Simulation summary

Experimentally, YTaO4 (P2/c) has an optical gap of 5.1 eV (at an unstated temperature, from absorption and luminescence, on a powder). With DFT (r2SCAN), we obtain for yttrium orthotantalate (#13) (in the TiTaO4 lattice) a theoretical energy band gap of 4.43 eV.